DFT results

Within AM05, CuPt-type PtAg is found to have a cell volume per atom of 15.5 Å³ per atom.
Within Stillinger-Weber (force field), hexagonal zinc(II) sulfide ((0001) in-plane biaxial strain of -2%) is found to have a cell volume per atom of 19.4 Å³ per atom. Measurements on unstrained ZnS (P63mc) find a volume of 19.81 Å³/atom (diffraction).
Within SCAN, 3C-carborundum in F-43m, No. 216 ((110) in-plane biaxial strain of +1%) is found to have a cell volume per atom of 10.5 Å³ per atom. Experimentally, unstrained SiC (F-43m) has a volume of 10.35 Å³/atom (diffraction).
Within WC, TiRuCN in P3m1 is found to have a cell volume per atom of 9.9 Å³ per atom.
Within RPBE, zinc germanium dinitride in R-3m, No. 166 ((0001) in-plane biaxial strain of -1.2%) is found to have a cell volume per atom of 10.0 Å³ per atom. Experimentally, unstrained ZnGeN2 (Pna21) has a volume of 11.40 Å³/atom (diffraction).
Within DFT-PBE, lithium iodide in Fm-3m, No. 225 is found to have a cell volume per atom of 27.3 Å³ per atom. Experiment gives LiI (Fm-3m) a volume of 27.00 Å³/atom (diffraction).
AlB2-type HfB2 in P6/mmm (-0.8% uniaxial strain along [0001]) was studied in DFT-PBEsol, where its cell volume per atom equals 9.7 Å³ per atom. As measured, unstrained HfB2 (P6/mmm) has a volume of 9.90 Å³/atom (diffraction).
zinc silicon nitride in R3m, No. 160 ((0001) in-plane biaxial strain of +0.75%) was studied in r2SCAN+D4, where its cell volume per atom equals 10.5 Å³ per atom.
defect chalcopyrite CdGa2S4 in I-4 (at 1.5 GPa) was studied in DFT (LDA), where its cell volume per atom equals 20.6 Å³ per atom. Measurements on CdGa2S4 (I-4) at ambient pressure find a volume of 22.37 Å³/atom (diffraction).
hexagonal lanthanum(III) oxide in P-3m1, No. 164 was studied in DFT-PBE, where its cell volume per atom equals 16.8 Å³ per atom. As measured, La2O3 (Ia-3) has a volume of 18.62 Å³/atom (diffraction).
BaV2H2 in P-3m1, No. 164 was studied in MACE-MPA-0 (machine-learned potential), where its cell volume per atom equals 17.9 Å³ per atom.
Within DFT-PBEsol, cubic cadmium(II) telluride is found to have a cell volume per atom of 34.4 Å³ per atom. In the lab, it shows a volume of 34.01 Å³/atom (diffraction).
Within DFT-PBEsol, niobium monophosphide in I41md, No. 109 is found to have a cell volume per atom of 15.5 Å³ per atom.
TiCuIrAl in F-43m, No. 216 was studied in DFT-PBEsol, where its cell volume per atom equals 13.8 Å³ per atom.
Within DFT-PBE, K2Te in Fm-3m is found to have a cell volume per atom of 46.5 Å³ per atom. In experiments on it, the volume is 45.15 Å³/atom (diffraction).
Within PET-OMAD-S (machine-learned potential), ordered Al0.25Ga0.75Sb in P-43m, No. 215 is found to have a cell volume per atom of 28.7 Å³ per atom.
rock-salt barium monoselenide in Fm-3m, No. 225 (under 1.5 GPa pressure) was studied in DFT-PBEsol, where its cell volume per atom equals 33.9 Å³ per atom. Experimentally, BaSe (Fm-3m) at ambient pressure has a volume of 35.94 Å³/atom (diffraction).
Within DFT-PBEsol, Ti2CSn MAX phase is found to have a cell volume per atom of 14.5 Å³ per atom.
Within revPBE, Zr4CN3 in Pm-3m, No. 221 is found to have a cell volume per atom of 12.4 Å³ per atom.
Within MACE-MPA-0 (machine-learned potential), ordered Hf0.5Ti0.5N in P4/nmm, No. 129 (m/n superlattice, m = 2, n = 2) is found to have a cell volume per atom of 10.8 Å³ per atom.
epsilon-zirconium(II) hydride was studied in optB88-vdW, where its cell volume per atom equals 9.2 Å³ per atom. In the lab, it shows a volume of 9.25 Å³/atom (diffraction).
Within DFT-r2SCAN, Mo2NbCN2 in I4mm, No. 107 is found to have a cell volume per atom of 10.8 Å³ per atom.
chalcopyrite copper gallium ditelluride was studied in PET-OMAD-S (machine-learned potential), where its cell volume per atom equals 26.9 Å³ per atom.
Within DFT-PBE, zinc-blende ZnSe in F-43m (-1.5% biaxial strain in the (001) plane) is found to have a cell volume per atom of 23.2 Å³ per atom. Experiment gives unstrained ZnSe (F-43m) a volume of 22.55 Å³/atom (diffraction).
TiAgAl2 in I-4m2, No. 119 was studied in DFT-PBE, where its cell volume per atom equals 16.5 Å³ per atom.
Within EAM (force field), C15 ZrMo2 in Fd-3m (+1.2% biaxial strain in the (001) plane) is found to have a cell volume per atom of 18.3 Å³ per atom. In experiments on unstrained ZrMo2 (Fd-3m), the volume is 17.92 Å³/atom (diffraction).
hafnium metal in P6/mmm, No. 191 was studied in PET-OMat-S (machine-learned potential), where its cell volume per atom equals 22.3 Å³ per atom. In experiments on Hf (P63/mmc), the volume is 22.38 Å³/atom (diffraction).
antifluorite Mg2Ge in Fm-3m (at 3 GPa) was studied in DFT (LDA), where its cell volume per atom equals 20.2 Å³ per atom.
Within Stillinger-Weber (force field), CdZnS2 in P-4m2 is found to have a cell volume per atom of 22.2 Å³ per atom.
Within PET-OMAD-S (machine-learned potential), chalcopyrite zinc tin diarsenide is found to have a cell volume per atom of 25.1 Å³ per atom. As measured, it has a volume of 25.04 Å³/atom (diffraction).
Within PBE+D3, B3 aluminium arsenide (remark: doubtful) is found to have a cell volume per atom of 23.0 Å³ per atom. Experiment gives it a volume of 22.67 Å³/atom (diffraction).
ordered Mg0.875Zn0.125 in P-6m2, No. 187 was studied in MACE-MPA-0 (machine-learned potential), where its cell volume per atom equals 21.6 Å³ per atom.